Calculated properties

| Compound | Space group | Theory | V/N [Å^3/atom] | experiment |
|---|---|---|---|---|
| zirconium sulfocarbide MAX phase | P63/mmc, no. 194 | r²SCAN | 15.5 | volume = 15.12 Å³/atom (diffraction) |